Computed values

With DFT-LDA, we obtain for BeCdHgSe3 (space group Cm) a calculated smallest direct gap of 0.341 eV. Calculations on tetragonal CdMgTe₂ (space group P4̄m2, tetragonal) with DD-r²SCANH yield a calculated smallest direct gap of 2.669 eV. Calculations on Al6Se5S (space group P3m1) (-1.5% biaxial strain in the (0001) plane) with rev-vdW-DF2 yield a calculated smallest direct gap of 2.309 eV. With DFT (PBEsol), we obtain for rhombohedral InLi₂AsI₆ (space group R3̄, rhombohedral) a calculated smallest direct gap of 1.240 eV. With DD-r²SCANH+SOC, we obtain for orthorhombic HgCdS₂ (space group Pna2₁, orthorhombic) (-1.5% biaxial strain in the (001) plane) a calculated smallest direct gap of 1.504 eV. Calculations on Ge3ZrO8 (space group P-42m) with GW (G0W0 from HSE06) yield a calculated smallest direct gap of 4.236 eV. Calculations on hexagonal lanthanum oxysulphide (+4.5% biaxial strain in the (0001) plane, other dimensions held) with r2SCAN meta-GGA yield a calculated smallest direct gap of 3.488 eV. Calculations on Pb4GeS2Se3 (space group R-3m) with r²SCAN+rVV10 yield a calculated smallest direct gap of 0.435 eV. Calculations on triclinic C₁₅H₁₅N₃O₂ (space group P1̄, triclinic) (at 4 GPa) with HSE06+D3(BJ) yield a calculated smallest direct gap of 1.879 eV and a hole mass (harmonic mean over directions) of 1.993 m_e. With DD-RSH-CAM, we obtain for monoclinic C₁₀H₄N₄S₄ (space group P2₁/c, monoclinic) a calculated smallest direct gap of 3.533 eV. Measurements on it find an optical gap of 2.61 eV (powder, diffuse reflectance). With DFT-LDA, we obtain for monoclinic TiZrK₂O₆ (space group Cm, monoclinic) (+1.6% uniaxial strain along [100], other dimensions held) a calculated smallest direct gap of 2.357 eV. Calculations on SnSi3Bi4S4 (space group P1) with HSE06+D3(BJ) yield a calculated smallest direct gap of 1.073 eV. With optB88-vdW, we obtain for orthorhombic C₄H₁₆Cl₆N₂Pt (space group Immm, orthorhombic) (at 4 GPa) a calculated smallest direct gap of 2.061 eV. With r²SCANh, we obtain for rhombohedral PtSrSb₂O₆ (space group R3, rhombohedral) a calculated smallest direct gap of 2.312 eV. With HSE06 hybrid DFT, we obtain for MgCd2Hg2Se5 (space group I-4m2) (+1.6% biaxial strain in the (001) plane) a calculated smallest direct gap of 0.966 eV, an energy relative to the unstrained cell of 1.783 meV/atom and a mean in-plane stress, positive in tension of 0.698 GPa. With evGW@r²SCAN, we obtain for trigonal caesium tellurite (Cs₂TeO₃) (space group P321, trigonal) a calculated smallest direct gap of 6.476 eV. Calculations on monoclinic Al₈GaInAs₄P₆ (space group Pm, monoclinic) (+1.5% biaxial strain in the (001) plane) with HSE06 hybrid DFT yield a calculated smallest direct gap of 2.147 eV, an energy relative to the unstrained cell of 5.254 meV/atom and a mean in-plane stress, positive in tension of 2.695 GPa. Calculations on tetragonal Bi₂NiRuTi₂ (space group I4̄2d, tetragonal) (-0.8% biaxial strain in the (001) plane) with PBE0-1/3 yield a calculated smallest direct gap of 1.794 eV. Calculations on trigonal Al₃InSbAs₃ (space group P3m1, trigonal) (-1% biaxial strain in the (0001) plane) with HSE06 hybrid DFT yield a calculated smallest direct gap of 1.223 eV, an energy relative to the unstrained cell of 2.390 meV/atom and a mean in-plane stress, positive in tension of -1.496 GPa. With HSE06 hybrid DFT, we obtain for Rb2K2CdP2 (space group R-3m) a calculated smallest direct gap of 1.578 eV. Calculations on C9H7N5 (space group P-1) (at 4.5 GPa) with evGW0@PBEsol yield a calculated smallest direct gap of 5.788 eV. With HSE06 hybrid DFT, we obtain for trigonal CaB₂O₃F₂ (space group P31m, trigonal) a calculated smallest direct gap of 8.768 eV, an elastic constant C11 of 233.5 GPa, an elastic constant C12 of 72.29 GPa, an elastic constant C13 of 2.75 GPa, an elastic constant C33 of 125.7 GPa and an elastic constant C44 of 2.17 GPa. With HSE06+D3, we obtain for triclinic C₁₈H₄Cl₄Sb₄S₄ (space group P1̄, triclinic) (remark: doubtful: it relaxed to a cell whose proportions differ from the given one's by over 8%) a calculated smallest direct gap of 1.647 eV. Calculations on monoclinic P₂TeO₈ (space group C2/m, monoclinic) with revPBE0+SOC yield a calculated smallest direct gap of 4.168 eV. Calculations on ZnSe (space group R3m) (+1.5% biaxial strain in the (0001) plane) with MS2 yield a calculated smallest direct gap of 1.500 eV. When unstrained ZnSe (F-43m) is measured, the band gap is 2.6 eV (300 K). With rev-vdW-DF2, we obtain for SrAg2SeTe (space group P3m1) (+3% biaxial strain in the (10-10) plane, other dimensions held) (remark: doubtful: the gap is so narrow that the bands may be crossed or inverted) a calculated smallest direct gap of 0.077 eV. Calculations on monoclinic VNbZnO₆ (space group Cm, monoclinic) (+2% uniaxial strain along [100], other dimensions held) with mTASK yield a calculated smallest direct gap of 3.312 eV. With r²SCAN+rVV10, we obtain for delafossite CuInO2 (space group R-3m) (+3.38% shear strain between [0001] and [11-20]) a calculated smallest direct gap of 1.198 eV. With mBJ, we obtain for Ag2HfWO6 (space group Fm-3m) a calculated smallest direct gap of 2.478 eV. Calculations on trirutile-type lithium hexafluorotitanate with evGW0@r²SCAN yield a calculated smallest direct gap of 9.529 eV. Calculations on orthorhombic Al₄SrBaO₄Se₄ (space group C222, orthorhombic) with HSE06 hybrid DFT yield a calculated smallest direct gap of 3.864 eV. With revPBE0, we obtain for monoclinic BaAs₃ (space group P2₁/c, monoclinic) a calculated smallest direct gap of 2.556 eV and a median energy of the optical transitions of 4.867 eV.